PET-OMat-S (machine-learned potential) run on CuBiOTe (space group P4/nmm) finished: volume = 20.0 Å³ per atom
optB88-vdW run on WTaO₄ (tungsten tantalum oxide) (space group P-42₁m), V_W⁰, simulation box of 24 atoms finished: density of states within about 0.4 eV of the Fermi level = 0.330 states/eV per atom
r2SCAN run on ScGa₃O₆ (scandium gallium oxide) (space group R-3) (remark: doubtful) finished: hole mass (harmonic mean over directions) = 2.250 m_e
revPBE run on O3-LiMoO₂, (11-20)-oriented surface, 6.9 Å slab (remark: doubtful) finished: density of states within about 0.2 eV of the Fermi level = 0.154 states/eV per atom
GW (G0W0 from PBE) run on AlGa₃AsP₃ (space group R3m) finished: theoretical band gap = 1.75 eV
rev-vdW-DF2 run on AlInN₂ (aluminum indium nitride) (space group R3m) finished: hole mass (harmonic mean over directions) = 0.352 m_e
PBEsol run on W2Ag (space group Fmmm), (001) surface, 20.8 Å film finished: surface energy = 4.07 J/m²
HSE06@PBE run on Cd₂Zn₃S₅ (cadmium zinc sulfide) (space group Cm) finished: theoretical widest gap near the Fermi level = 2.486 eV, theoretical gap between filled and empty levels = 2.486 eV
r2SCAN run on metacinnabar (mercury sulfide) finished: theoretical band gap = 0.00 eV; vs expt.: HgS (F-43m): optical gap 0.54 eV (film, absorption edge from transmission and reflection)
PET-MAD-S 1.6 (machine-learned potential) run on tin (Sn) (space group Imma), (100)-oriented surface, 5.8 Å slab finished: surface energy = 0.28 J/m²; vs expt.: Sn (I41/amd): mean surface energy 0.68 J/m² (solid at melting point)
PBEsol run on MnCoB₂ (manganese cobalt boride) (space group I-4m2), Co_Mn⁰, 32-site supercell, all Δμ = 0 relative to the elemental phases finished: formation energy = 0.39 eV
LDA run on In₂Ga₃As₄Sb (space group R3m), (11-20)-oriented surface, 4.2 Å slab finished: ionization energy = 5.22 eV
PBEsol run on PbSnS₂ (lead tin sulfide) (space group R-3m), (10-10)-oriented surface, 5.9 Å slab finished: ionization energy = 4.50 eV
LDA run on ZrTiSe₄ (zirconium titanium selenide) (space group P2/m) finished: density of states within about 0.2 eV of the Fermi level = 0.239 states/eV per atom
PBEsol run on TiSnS₄ (titanium tin sulfide), thin film exposing the (110) face, ~8 Å thick, indexed on the ordered crystal's axes finished: lattice constant a = 7.133 Å, lattice constant b = 7.133 Å, mean distance to the nearest neighbour = 2.384 Å, height between the outermost atoms = 5.686 Å
PW91 run on ZrTiNbN₃ (zirconium titanium niobium nitride) (space group Imm2), V_Ti⁰, simulation box of 30 atoms finished: density of states within about 0.4 eV of the Fermi level = 0.384 states/eV per atom
SevenNet-l3i5 (machine-learned potential) run on Al₄Hf₂C₅ (aluminum hafnium carbide) (space group R-3m), V_C⁰ (next to 6 Hf), 33-site supercell, all Δμ = 0 relative to the elemental phases finished: formation energy = 1.44 eV
PBEsol run on TiHfCN (space group R3m), V_N⁰ (next to 3 Hf and 3 Ti), simulation box of 32 atoms finished: mean outward shift of the defect site's first shell of neighbours = 0.046 Å, largest shift of a host atom = 0.082 Å
r2SCAN run on Ba₃SrH₆N₂Se₁₂ (space group P-6) finished: volume = 24.0 Å³ per atom
PBEsol run on monoclinic InGaO₃ finished: mean distance from In to its 6 nearest neighbours = 2.176 Å
PBE+D3(BJ) run on Hf₄Se₃Te₅ (space group P3m1), Sb_Te (site 1 of 5), site fraction 1/15 finished: substitution energy = 1.31 eV
PBE run on Rh-Cu compound RhCu₂ (space group I4/mmm) finished: formation energy = 0.07 eV per atom
PBE run on rhombohedral antimony, (11-20)-oriented surface, 6.5 Å slab (remark: doubtful: it includes the strain energy of another functional's geometry) finished: surface energy = 0.41 J/m²
optB88-vdW run on 211 MAX phase Ti₂AlC (remark: doubtful: it includes the strain energy of another functional's geometry) finished: formation energy = -0.80 eV per atom